With PBE, we obtain for Mn2 Pb1 Sb1 (space group #187) (+1% biaxial strain in the (0001) plane) a magnetic moment per atom of 1.63 μB/atom.

Calculations on Ir1 Ni2 Si6 (space group #139) with SevenNet-l3i5 (machine-learned potential) yield a compression modulus of 166 GPa.

Calculations on Cd4 Mg1 Te5 (space group #44) with mBJ yield a theoretical Eg^dir of 1.922 eV.

Calculations on a two-dimensional (2D) nanosheet of S3 Sb2 Sc2 Se1 Te2 with PBEsol (remark: doubtful) yield an IP of 6.10 eV.

Calculations on Li1 Mg1 Sb1 (space group #129) with PET-OMat-S (machine-learned potential) yield a formation energy of -0.51 eV per atom.

Calculations on La1 Na1 Pt10 (space group #191) with PET-OMat-S (machine-learned potential) yield a formation energy of -0.47 eV per atom.

With PBEsol, we obtain for Mo4Cr2CN5 (space group P3m1) (-2.4% biaxial strain in the (0001) plane) a unit-cell parameter a of 2.727 angstrom, a c of 16.65 angstrom, a density of 8.826 g cm⁻³, an average nearest-neighbor distance of 2.083 angstrom, a shortest Cr nearest-neighbour distance of 2.000 angstrom and a longest Cr bond length in the first coordination shell of 2.029 angstrom.

Calculations on Ge1 Mg2 N4 Si1 (space group #4) (+1% biaxial strain in the (010) plane) with PBE+D3 yield a hole conductivity effective mass (directional harmonic mean) of 1.545 m0.

With HSE06@PBE, we obtain for a two-dimensional (2D) nanosheet of tin(II) selenide (SnSe) an IP of 4.32 eV.

With HSE03, we obtain for Ge1 O6 Sr2 Ti1 (space group #164) (on the lattice of Sr2GeMnO6) a theoretical E_gap of 4.00 eV.

Calculations on a sheet of Fe2PbGeI2 (on the lattice of Al2PbGeI2) with PBEsol (remark: doubtful) yield an electron work function of 4.18 eV.

In experiments on MgNb2O6 (Pbcn), the optical gap is 4.2 eV (single crystal, 15 K, optical absorption edge). With optB88-vdW, we obtain for magnesium niobate (MgNb2O6) (space group #113) a theoretical Eg^dir of 2.461 eV.

With PBE, we obtain for technetium trioxide (TcO3) (space group #221) (remark: doubtful) a density of electronic states g(E) within roughly 0.2 eV on either side of the Fermi level of 0.257 states/eV per atom.

With PBEsol, we obtain for Li2 O6 Ta1 V1 (space group #146) (on the lattice of Li2TaNbO6) an average nearest-neighbor distance of 1.862 angstrom and an average distance from the V site to its 6 nearest neighbors of 1.928 angstrom.

With PBEsol, we obtain for Co1 Ni2 Pd3 Si3 (space group #156) a volume of 13.8 Å³/atom.

With LDA, we obtain for PZT 50/50 (Pb2ZrTiO6) (space group #99) a volume of 13.1 Å³/atom.

Calculations on copper (Cu) with LDA+SOC yield a density of electronic states g(E) within roughly 0.2 eV on either side of the Fermi level of 0.292 states/eV per atom and a mean carrier speed at the Fermi energy of 11.12 10⁵ m/s.

With RPBE, we obtain for Ag1 Co2 Cu1 (space group #156) a magnetic moment per atom of 0.85 μB/atom.

Calculations on zinc-blende SiGe (space group F-43m) with RPBE yield a Hill-averaged shear modulus GH of 55.89 GPa, a Hill-averaged Young's modulus of 132.6 GPa, an elastic stiffness constant C11 of 126.5 GPa and an elastic stiffness constant C44 of 67.64 GPa.

With PET-OMAD-S (machine-learned potential), we obtain for HfO2 (space group P42/nmc) (-3% biaxial strain in the (001) plane) a lowest zone-center optical phonon frequency (negative if imaginary) of 114.9 cm^-1.

Calculations on Fe1 Mn2 Ni9 (space group #65) (+1% biaxial strain in the (001) plane) with PBEsol yield a volume of 10.8 Å³/atom.

Calculations on Au6 Cs4 S5 (space group #157) with PBEsol (remark: without LO-TO splitting) yield a highest Γ-point phonon frequency of 356 cm^-1.

With PBEsol, we obtain for In1 N6 Y5 (space group #12) a conduction-band effective mass of 0.28 m0.

As measured, HfSiO4 (I41/amd) has a volume of 10.73 Å³/atom (diffraction). Calculations on scheelite-type HfSiO4 (space group I41/a) with PBE yield a volume of 9.8 Å³/atom.